Computed values

crystal  symmetry  case  functional  remark  result  measured
hexagonal lanthanum(III) oxide  -  (10-10) plane strained biaxially by -0.75%  PBEsol  -  lattice constant c 5.991 Å; density 6.832 g/cm³; mean distance to the nearest neighbour 2.412 Å; shortest distance from La to its first shell of neighbours 2.347 Å; longest distance from La to its first shell of neighbours 2.728 Å; strain normal to the (10-10) plane 0.869 %  unstrained La2O3 (P-3m1): a = 3.93, c = 6.139 Å (powder X-ray diffraction), density = 6.51 g/cm³ (approximate)
Ca1 Ge1 Mo1 O6  P312, No. 149  -  PET-MAD-S 1.6 (machine-learned potential)  -  shear modulus (Hill average) 49.73 GPa; Young's modulus (Hill average) 130.4 GPa; elastic constant C11 260.0 GPa; elastic constant C12 132.2 GPa; elastic constant C13 61.43 GPa; elastic constant C33 121.4 GPa  -
SnCdS2  P-6m2  -  rev-vdW-DF2  -  formation energy -0.37 eV per atom  -
Sc2GaBi3  P-6m2  -  PET-OMat-S (machine-learned potential)  -  bulk modulus 45 GPa  -
B1 Ga1 In2 N4  Cm, No. 8  P = 4 GPa  PBEsol  -  volume 11.7 Å³ per atom  -
hafnium dioxide  P4_2/nmc, No. 137  -  LDA  -  volume 10.6 Å³ per atom  HfO2 (P21/c): volume = 11.53 Å³/atom (diffraction)
FePtNi2  P2/m  -  PBEsol  -  density of states within about 0.2 eV of the Fermi level 1.061 states/eV per atom; mean Fermi velocity 2.807 10⁵ m/s; spin polarisation near the Fermi level -63.49 %; largest spin moment on one atom 2.759 μB; Drude plasma energy (mean over directions) 5.689 eV; resistivity times mean free path, ρλ (mean over directions) 7.021 10⁻¹⁶ Ω m²  -
MnFe2Pt2Ni7  Pmmm  -  WC  -  density of states within about 0.4 eV of the Fermi level 0.890 states/eV per atom; spin polarisation near the Fermi level -33.18 %; largest spin moment on one atom 3.459 μB  -
Ag1 Al3  Cmmm, No. 65  uniaxial [010] strain of +1.6%  PBEsol  -  density of states within about 0.2 eV of the Fermi level 0.346 states/eV per atom  -
MnNi2Ge2  Cmcm  -2% biaxial strain in the (100) plane  PBE  doubtful  density of states within about 0.2 eV of the Fermi level 1.561 states/eV per atom; energy relative to the unstrained cell 5.877 meV/atom; mean in-plane stress, positive in tension -3.551 GPa  -
Ir1 Mn3 N1  Pm-3m, No. 221  -  PBEsol  doubtful  volume 10.2 Å³ per atom  volume = 11.98 Å³/atom (diffraction)
lead titanium oxide  Amm2, No. 38  -  PBE  -  mean electron effective mass 0.97 electron masses  -
ordered Hf0.25Zr0.75N  C2/m, No. 12  uniaxial [100] strain of -2%  r2SCAN  -  lattice constant a 10.51 Å; lattice constant b 3.246 Å; lattice constant c 5.633 Å; density 8.919 g/cm³; mean distance to the nearest neighbour 2.249 Å; shortest distance from Zr to its first shell of neighbours 2.275 Å  -
ordered MgS0.5Se0.5  P3m1, No. 156  -  PET-OMat-S (machine-learned potential)  -  lowest optical phonon at the zone centre (negative if imaginary) 69.45 cm⁻¹  -
CsCl-type CsI  Pm-3m  -  GW (G₀W₀@PBE)  -  computed smallest direct gap 5.583 eV  band gap = 6.2 eV
ordered WSe1.5S0.5  Cm, No. 8  under biaxial strain of +2.4% in the (001) plane, other dimensions fixed  r2SCAN+rVV10  -  energy relative to the unstrained cell 17.77 meV/atom; mean in-plane stress, positive in tension 5.687 GPa  -